Computed values

HSE06 gives LuBa<sub>2</sub>PO<sub>6</sub> in #225 (under biaxial strain of -0.8% in the (001) plane) a theoretical energy gap of 6.27 eV.
HSE06+D3(BJ) predicts that NdHI<sub>2</sub> in #194 has a theoretical energy gap of 2.93 eV.
HSE06 predicts that Bi<sub>2</sub>Ca<sub>4</sub>O in #139 (applied [001]–[110] shear of +2.25%) has a theoretical energy gap of 1.41 eV.
HSE06 predicts that RhCaF<sub>6</sub> in #148 (remark: doubtful: it relaxed to a cell whose proportions differ from the given one's by over 8%) has a theoretical energy gap of 2.24 eV.
HSE06 gives Ac3LuO6 in Cm a theoretical energy gap of 4.73 eV.
Experimentally, PtS2 (P-3m1) has a band gap of 0.7 eV (powder, quoted from Hulliger). r2SCAN gives 1T-platinum(IV) sulfide a theoretical energy gap of 0.89 eV.
optB86b-vdW predicts that In5PAs3Sb in Imm2 has a theoretical energy gap of 0.00 eV.
Experimentally, MgO2 (Pa-3) has an optical gap of 4.41 eV (nanostructure, UV-Vis absorption). LMBJ predicts that magnesium peroxide in #205 has a theoretical energy gap of 6.96 eV.
HISS predicts that PdFe<sub>2</sub> in #65 has a theoretical energy gap of 0.00 eV.
LDA (VWN) predicts that Zn2Pt5Cu in I4/mmm (on the lattice of Mg2Pt5Cu) has a theoretical energy gap of 0.00 eV.
Experiment gives unstrained LaScO3 (Pnma) a band gap of 6.0 eV (onset of optical conductivity). MN15-L predicts that orthorhombic LaScO3 in Pnma (+2.4% uniaxial strain along [010]) has a theoretical energy gap of 5.10 eV.
PBEsol predicts that NiZnScY in #216 has a theoretical energy gap of 0.00 eV.
B3LYP predicts that B<sub>3</sub>PAsSb in #8 has a theoretical energy gap of 1.98 eV.
HSE06 predicts that Al<sub>3</sub>InP<sub>3</sub>As in #25 has a theoretical energy gap of 2.08 eV.
DD-RSH-CAM gives In<sub>2</sub>YRbF<sub>6</sub> in #146 (at 6 GPa) a theoretical energy gap of 5.03 eV.
HSE06 predicts that In<sub>3</sub>BP<sub>4</sub> in #25 (using the Ga<sub>3</sub>BP<sub>4</sub> cell parameters) has a theoretical energy gap of 0.65 eV.
optB88-vdW gives Li<sub>5</sub>YF<sub>8</sub> in #119 (using the LaLi<sub>5</sub>F<sub>8</sub> cell parameters) a theoretical energy gap of 7.27 eV.
When unstrained BAs (cubic (zinc blende), F-43m) is measured, the band gap is 1.82 eV (single crystal, 300 K, UV-visible absorption). HISS predicts that cubic BAs in F-43m (-1.5% uniaxial strain along [001]) has a theoretical energy gap of 1.84 eV.
LDA predicts that ZnMg<sub>5</sub>O<sub>6</sub> in #164 (under biaxial strain of +2.25% in the (0001) plane) has a theoretical energy gap of 3.36 eV.
LDA gives Au<sub>3</sub>Ru in #65 a theoretical energy gap of 0.00 eV.
r2SCAN+rVV10 gives ordered Zr<sub>0.75</sub>Ti<sub>0.25</sub>S<sub>2</sub> in #166 (at 8 GPa) a theoretical energy gap of 0.00 eV.
QSGW gives gold cyanide in #160 a theoretical energy gap of 6.52 eV.
HSE06 gives LiNa<sub>3</sub>H<sub>4</sub>Te<sub>4</sub> in #1 a theoretical energy gap of 3.34 eV.
LDA (VWN) predicts that InIr<sub>5</sub> in #189 (using the Pt<sub>5</sub>In cell parameters) has a theoretical energy gap of 0.00 eV.